DFT results

rock-salt calcium oxide (Fm-3m) by optB88-vdW → longitudinal elastic wave velocity 8.09 km s⁻¹, transverse sound velocity 4.87 km s⁻¹, Debye temperature T_D 669 K [lab value: longitudinal speed of sound = 8.155 km/s (rock salt, 298 K, Hill average of single-crystal constants, ultrasonic pulse), transverse speed of sound = 4.932 km/s (rock salt, 298 K, Hill average of single-crystal constants, ultrasonic pulse), Debye temperature = 673 K (rock salt, single crystal, 298 K, from elastic constants, Hill average from single-crystal constants)]
lacunar spinel AlV4S8 (F-43m) by PBE0 → spin moment per V atom 1.67 Bohr magnetons
orthorhombic Cs3Cu2I5 (Pnma) by rev-vdW-DF2 → cell length a 10.117 Å, b 11.589 Å, lattice parameter c 14.184 Å [lab value: a = 10.174, b = 11.653, c = 14.362 Å (diffraction, on the paper's own axes)]
LuRh2 Laves phase by PET-MAD (a learned potential that was trained on r²SCAN), at its own relaxed structure and not DFT's → atomic volume 17.0 Å3/atom [lab value: volume = 17.04 Å³/atom (diffraction)]
zinc-blende GaP (F-43m), on the r2SCAN structure by TASK → calculated bandgap 2.36 eV [lab value: band gap = 2.26 eV (cubic, 300 K)]
half-Heusler TiPtSn by vdW-DF-cx → formation enthalpy -0.82 eV per atom
cubic ZnSc2S4 (Fd-3m), on the r2SCAN structure by HSE06 with spin-orbit coupling → calculated bandgap 1.53 eV [lab value: optical gap = 2.1 eV (spinel, optical absorption)]
tetragonal lanthanum oxytelluride (I4/mmm) by DFT (r2SCAN) → cell length a 4.131 Å, lattice parameter c 13.159 Å [lab value: a = 4.123, c = 13.096 Å (diffraction)]
Cu2O(SO4) (C2/m) by DFT (PBE) → formation enthalpy -0.90 eV per atom [lab value: formation enthalpy = -917 kJ/mol (powder, 298.15 K, HCl solution calorimetry)]
rock-salt LiCl (Fm-3m), on the r2SCAN structure by DD-RSH-CAM → calculated lowest direct bandgap 9.72 eV [lab value: band gap = 9.4 eV (NaCl structure)]
rhombohedral chromium tribromide by rVV10 → atomic volume 26.9 Å3/atom [lab value: volume = 25.74 Å³/atom (diffraction)]
B2 HfRu (Pm-3m) by BEEF-vdW → cell length a 3.251 Å [lab value: a = 3.233 Å (diffraction)]
tetragonal calcium tungstate (I41/a) by HSE06+D3 → Debye temperature T_D 351 K [lab value: Debye temperature = 349.1 K (tetragonal, 293 K, from elastic constants, Hill average of measured adiabatic single-crystal elastic constants)]
cubic double perovskite strontium aluminum niobate by hybrid DFT (HSE06) → calculated lowest direct bandgap 4.61 eV
orthorhombic Li2Mo2O5(SeO3)2 (Pmn21) by HSE06+D3 → calculated lowest direct bandgap 3.84 eV
alunite (KAl3(SO4)2(OH)6) by r²SCANh → cell length a 6.976 Å, lattice parameter c 17.230 Å [lab value: a = 6.97, c = 17.39 Å (alunite)]
FeB-type thorium monosilicide by DFT (PBEsol) → formation enthalpy -0.73 eV per atom [lab value: formation enthalpy = -128 kJ/mol (orthorhombic, 298 K)]
wurtzite indium nitride by revPBE → polycrystalline shear modulus G 52.8 GPa, isotropic modulus of elasticity E 137 GPa, isotropic Poisson's ratio 0.300, elastic modulus C11 192 GPa, elastic modulus C12 85.8 GPa, elastic modulus C13 69.7 GPa [lab value: C12 = 104 GPa (298 K); InN (P63mc): C11 = 225 GPa (film, grazing-incidence inelastic x-ray scattering), C13 = 108 GPa (film, grazing-incidence inelastic x-ray scattering)]
TlBiS2 (R-3m) by HSEsol → formation enthalpy -0.42 eV per atom
orthorhombic rubidium tetrachlorocuprate (Cmce) by rVV10 → atomic volume 28.1 Å3/atom [lab value: volume = 28.70 Å³/atom (diffraction)]
millerite (nickel(II) sulfide) by vdW-DF-cx → atomic volume 13.4 Å3/atom [lab value: volume = 13.96 Å³/atom (diffraction)]
rhombohedral KBOC (R3m) by rVV10 → formation enthalpy -2.49 eV per atom
Cu2CoSnS4 (I-42m), on the r2SCAN structure by G₀W₀@r²SCAN+U → calculated lowest direct bandgap 1.07 eV
GdPdBi (F-43m) by vdW-DF2 → atomic volume 28.6 Å3/atom